DFT results

When the Zr-Zn-In compound Zr$_2$Zn$_2$In (Cmmm) is calculated with phonons alone in r²SCAN, at 300 K, the mean free path of conduction electrons at 300 K with the r2SCAN meta-GGA is 5.9 nm.
We ran r²SCAN on CuHg2Te3 (Imm2) and found that its bulk modulus K is 46 GPa.
We ran r²SCAN on the (010) facet of Dy-Ni-Ga compound DyNiGa$_2$ (Cmcm) (spin polarization neglected) and found that its electron work function is 2.94 eV.
When the (0001) facet of Ca-Ag compound Ca$_3$Ag$_5$ (P-62m) is calculated with r²SCAN, the surface energy γ is 0.82 J m-2.
When Mn$_5$Ge (manganese germanide) (Amm2) is calculated with r²SCAN, the G-modulus is 44 GPa and the modulus of elasticity in tension is 111 GPa.
When Ge4As2Te7 (R-3m) is calculated with HSE06, the theoretical minimum vertical gap between the valence and conduction bands is 0.46 eV.
We ran GGA-PBEsol on BiSc$_3$Te$_2$ (bismuth scandium telluride) (Cmcm) and found that its theoretical density is 6.53 g cm⁻³, its energy relative to competing phases is -3 meV atom⁻¹ and its density of states at the Fermi level is 0.58 per eV per atom.
When W$_2$NCl$_9$ (P2$_1$/c) (start: HSE06) is calculated with G0W0 from HSE06 (with r²SCAN's spin-orbit coupling added), the minimum direct G0W0 band gap with spin-orbit coupling (HSE06 starting point) is 3.15 eV and the difference between the lowest direct and fundamental band gaps (E$_{dir}$ − E$_g$) from G₀W₀ on top of HSE06, including SOC is 0.00 eV.
We ran r²SCAN+U on the (11-1) surface of MnSeO3 (P21/c) and found that its ΔE_H* (anion site) is -0.12 eV.
We ran r²SCAN with independent particles and HSE06's gap, where absorption reaches 1 per μm on CuIn5Te8 (C2) (gap: HSE06, wavelength: 589, thickness: 500) (remark: 0.56 eV above the gap) and found that its photon energy at α = 1 × 10⁴ cm⁻¹ is 1.53 eV.
When Ni16ScTi7O32 (P-43m) is calculated with HSE06, the theoretical E$_g$ is 0.00 eV.
We ran r²SCAN on CaCu5-type YCu$_5$ (P6/mmm) and found that its volume per atom is 14.5 Å3/atom. When it is measured, the volume is 14.81 Å³/atom (diffraction).